DFT results

Crystal & Space group & Case & Functional & Remark & Result & measured \\
\hline
germanium(II) telluride & - & freestanding sheet & DFT (PBE) & - & mean nearest-neighbor separation 2.738 angstrom; z$_{max}$ − z$_{min}$ of the atomic positions 3.038 angstrom; cell length a 4.241 angstrom; length of lattice vector b 4.391 angstrom; Te-site bond length averaged over the 3 nearest neighbours 2.828 angstrom & - \\
Nb$_4$Ti$_4$Si$_5$Ge$_3$ & Pm & +0.75% [100] uniaxial strain & PET-OMat-S (machine-learned potential) & - & average volume per atom 16 Å^3/atom & - \\
orthorhombic barium dichloride & - & (100) in-plane biaxial strain of +1.5%, no out-of-plane cell relaxation & DFT (PBEsol) & without LO-TO splitting & highest Γ-point phonon frequency 196 1/cm & - \\
ordered Zr$_{0.5}$Ti$_{0.5}$O$_2$ & P-4m2 & - & GW (G0W0 from PBE) & - & theoretical E$_{gap}$ 3.8 eV & Zr0.5Ti0.5O2 (alloy, Pbcn): band gap = 3.65 eV (diffuse reflectance at room temperature) \\
SnReSe4 & P2/m & at 0.5 GPa & DFT (PBEsol) & - & theoretical E$_{gap}$ 0.0 eV & - \\
Al3PAs2 & P3m1 & on the lattice of Ga3PAs2 & DFT (PBE) & - & mean nearest-neighbor separation 2.435 angstrom; Al-site bond length averaged over the 4 nearest neighbours 2.454 angstrom & - \\
B$_4$Ge & R-3m & - & PET-OMat-S (machine-learned potential) & - & minimum optical phonon frequency ω$_{min}$ at the Γ point (imaginary modes negative) -179.9 1/cm & - \\
Pb$_3$Ca & Pm-3m & - & DFT (PBEsol) & doubtful & electronic density of states near the Fermi level (within about 0.2 eV) 0.370 states/eV per atom; mean Fermi velocity ⟨v$_F$⟩ 5.453 10⁵ m/s & - \\
Ga$_2$InAs$_3$ & I-4m2 & -1.2% (001) biaxial strain & PBE+D3(BJ) & doubtful: the gap is so narrow that the bands may be crossed or inverted & theoretical direct gap E$_g$,dir 0.073 eV & - \\
In$_3$Ag$_3$Au$_2$ & Pmm2 & -4.5% axial strain along [100] at fixed cross-section & DFT (PBEsol) & doubtful & energy relative to the unstrained structure 16.42 meV/atom & - \\
MnMg$_4$O$_5$ & R-3m & -0.8% [0001] uniaxial strain & MACE-MPA-0 (machine-learned potential) & - & average volume per atom 10 Å^3/atom & - \\
R8 elemental silicon & R-3 & 5 GPa & DFT (PBE) & - & volume change -5.425 % & - \\
GaSc$_3$C & Pm-3m & - & DFT (PBEsol) & - & G$_{VRH}$ 91.46 GPa; isotropic Young's modulus in the Voigt–Reuss–Hill (VRH) scheme 214.1 GPa; single-crystal elastic constant C11 249.5 GPa; single-crystal elastic constant C12 37.52 GPa; single-crystal elastic constant C44 82.87 GPa; polycrystalline Poisson's ratio ν (Hill average) 0.170 & - \\
WRbO$_3$ & Pm-3m & - & PET-MAD-S 1.6 (machine-learned potential) & - & average volume per atom 13 Å^3/atom & - \\
Cu$_2$Li$_3$SbO$_6$ & C2/m & - & DFT-LDA & - & average volume per atom 9 Å^3/atom & - \\
ScBiS$_3$ & - & freestanding sheet & PBE+D3(BJ) & - & theoretical direct gap E$_g$,dir 2.234 eV & - \\